Computed values

formula & symmetry & case & lab value & method & remark & result \\
\hline
α-germanium(II) telluride & - & uniaxial strain ε = -1.2% along [0001] & unstrained GeTe (rhombohedral ferroelectric, R3m): highest zone-centre phonon 127 cm⁻¹ (Raman scattering) & RPBE & without LO-TO splitting & highest zone-center phonon frequency 144 cm-1 \\
Ir$_7$Ni & C2/m & under biaxial strain of +2.4% in the (100) plane & - & DFT-PBEsol & - & lattice constant a 9.234 Å; lattice constant b 5.505 Å; lattice constant c 4.757 Å; density 20.55 g/cm³; mean distance to the nearest neighbour 2.681 Å; shortest distance from Ir to its first shell of neighbours 2.677 Å \\